{"compound": "rock salt vanadium(II) oxide", "method": "vdW-DF2", "spin moment of V [μB]": 1.92}
{"compound": "cubic Ni2ZrAl", "space_group": "Fm-3m", "method": "r²SCAN-L", "net moment [μB/atom]": 0.00}
{"compound": "NbFeSb", "space_group": "F-43m", "method": "r2SCAN", "calculated least direct gap [eV]": 1.39}
{"compound": "β1-trinickel silicide", "method": "r²SCAN+D3", "bulk modulus [GPa]": 251}
{"compound": "double perovskite Ca2AlTaO6", "method": "PBEsol", "remark": "of the electrons alone, at long wavelengths", "refractive index": 2.09, "birefringence": 0.0179}
{"compound": "pyrochlore Y2Ti2O7", "space_group": "Fd-3m", "method": "vdW-DF2", "elastic constant C33 [GPa]": 318, "elastic constant C44 [GPa]": 88.9, "elastic constant C66 [GPa]": 88.9, "experimental value": "C44 97.2 GPa (at room temperature, by resonant ultrasound spectroscopy, on a single crystal)"}
{"compound": "monoclinic indium trichloride", "space_group": "C2/m", "method": "PBE", "lattice constant a [Å]": 6.589, "lattice constant b [Å]": 11.408, "lattice constant c [Å]": 7.164, "cell angle β [degrees]": 106.66, "experimental value": "a = 6.415, b = 11.09, c = 6.292 Å (229.99 K, X-ray diffraction, on the paper's own axes)"}
{"compound": "cubic Laves phase ZrFe2", "method": "r2SCAN", "volume [Å³/atom]": 14.9, "experimental value": "volume 14.83 Å³/atom (diffraction)"}
{"compound": "α-zinc orthosilicate", "method": "LDA", "volume [Å³/atom]": 12.0, "experimental value": "volume 12.46 Å³/atom (diffraction)"}
{"compound": "tetragonal Li2PbGeS4", "space_group": "I-42m", "system": "on the r2SCAN structure", "method": "HISS", "calculated least direct gap [eV]": 3.42}
{"compound": "fluorite-type strontium difluoride", "method": "B3LYP", "isotropic shear modulus [GPa]": 33.6, "isotropic Young's modulus [GPa]": 86.6, "isotropic Poisson's ratio": 0.287, "elastic constant C11 [GPa]": 121, "elastic constant C12 [GPa]": 41.3, "elastic constant C13 [GPa]": 41.3, "experimental value": "shear modulus 35 GPa (298 K, ultrasonic pulse superposition), Young's modulus 89 GPa, Poisson's ratio 0.29 (cubic, polycrystal, 293 K), C11 123.5 GPa (fluorite, single crystal, 300 K, ultrasonic), C12 43.05 GPa (fluorite, single crystal, 300 K, ultrasonic)"}
{"compound": "half-Heusler LaPdBi", "method": "HSE06+D3", "lattice constant a [Å]": 6.773, "experimental value": "a = 6.82 Å"}
{"compound": "monoclinic Ag2MoI4O14", "space_group": "C2/c", "system": "on the r2SCAN structure", "method": "r²SCANh", "calculated least direct gap [eV]": 3.03}
{"compound": "alpha-yttrium", "method": "BLYP", "net moment [μB/atom]": 0.00}
{"compound": "gamma-copper monoiodide", "space_group": "F-43m", "system": "on the r2SCAN+rVV10 structure", "method": "an optimally tuned hybrid with spin-orbit coupling", "calculated band gap [eV]": 2.99, "experimental value": "band gap 2.95 eV (298 K)"}
{"compound": "orthorhombic CeRhAs", "space_group": "Pnma", "method": "BLYP", "spin moment of Ce [μB]": 0.00}
{"compound": "Li2ZrF6", "space_group": "P-31m", "method": "BLYP", "remark": "the highest of several in any direction", "LO phonon at Γ [cm⁻¹]": 591}
{"compound": "permingeatite (Cu3SbSe4)", "method": "r2SCAN", "cohesive energy [eV per atom]": 3.28}
{"compound": "orthorhombic Ba5(BO3)3F", "space_group": "Pnma", "method": "r²SCAN+rVV10", "lattice constant a [Å]": 7.562, "lattice constant b [Å]": 14.706, "lattice constant c [Å]": 10.274, "experimental value": "a = 7.608, b = 14.83, c = 10.287 Å (orthorhombic, Sr5(BO3)3F type, Pnma setting, X-ray diffraction, on the paper's own axes)"}
{"compound": "hexagonal holmium manganite", "space_group": "P6_3cm", "method": "r2SCAN", "isotropic shear modulus [GPa]": 79.2, "isotropic Young's modulus [GPa]": 206, "elastic constant C11 [GPa]": 238, "elastic constant C12 [GPa]": 119, "elastic constant C13 [GPa]": 134, "elastic constant C33 [GPa]": 341}
{"compound": "tetragonal thorium oxide sulfide", "space_group": "P4/nmm", "method": "PBE", "calculated least direct gap [eV]": 1.14, "experimental value": "optical gap 2.22 eV (at an unstated temperature, by optical absorption, on a single crystal)"}
{"compound": "common salt", "method": "HSE06+D3", "remark": "without LO-TO splitting", "top optical phonon [cm-1]": 188, "experimental value": "NaCl (Fm-3m): highest zone-centre phonon 164 cm⁻¹ (film, far-infrared transmission)"}
{"compound": "tetragonal La10OSe14", "space_group": "I4_1/acd", "method": "AM05", "lattice constant a [Å]": 15.789, "lattice constant c [Å]": 20.861, "experimental value": "a = 15.888, c = 21.014 Å (153 K, diffraction)"}
{"compound": "Nb2AlC MAX phase", "space_group": "P6_3/mmc", "method": "r2SCAN", "longitudinal speed of sound [km/s]": 7.34, "transverse speed of sound [km/s]": 4.32, "Debye temperature [K]": 582, "experimental value": "longitudinal speed of sound 7.125 km/s (polycrystal, ultrasonic speeds of sound), transverse speed of sound 4.306 km/s (polycrystal, ultrasonic speeds of sound), Debye temperature 577 K (211 MAX phase, from elastic constants)"}
{"compound": "Ruddlesden–Popper Sr3Ti2O7", "space_group": "I4/mmm", "method": "r2SCAN", "volume [Å³/atom]": 12.9, "experimental value": "volume 12.92 Å³/atom (diffraction)"}
{"compound": "cadmium selenochromite spinel", "method": "vdW-DF3-opt2", "net moment [μB/atom]": 0.86, "experimental value": "saturation moment per atom 0.771 μB (spinel, 4 K)"}
{"compound": "CaTa4O11", "space_group": "P6322", "system": "on the r2SCAN structure", "method": "LC-ωPBE", "calculated least direct gap [eV]": 10.70, "experimental value": "band gap 4.4 eV (powder)"}
{"compound": "Na3WO4Cl", "space_group": "P4/nmm", "system": "on the r2SCAN structure", "method": "G₀W₀@PBE", "calculated band gap [eV]": 7.38}
{"compound": "ferruccite (sodium borofluoride)", "space_group": "Cmcm", "method": "r2SCAN", "cohesive energy [eV per atom]": 4.98}
{"compound": "CaTaO2N", "space_group": "Pmc21", "method": "r²SCAN0", "volume [Å³/atom]": 12.1}
{"compound": "hexagonal Mg3Cd", "space_group": "P6_3/mmc", "method": "HSEsol", "Debye temperature [K]": 321, "experimental value": "Debye temperature 290 K (calorimetric, low-temperature limit)"}
{"compound": "cerussite (PbCO3)", "space_group": "Pnma", "method": "HSE06", "calculated band gap [eV]": 4.84, "experimental value": "band gap 4.4 eV"}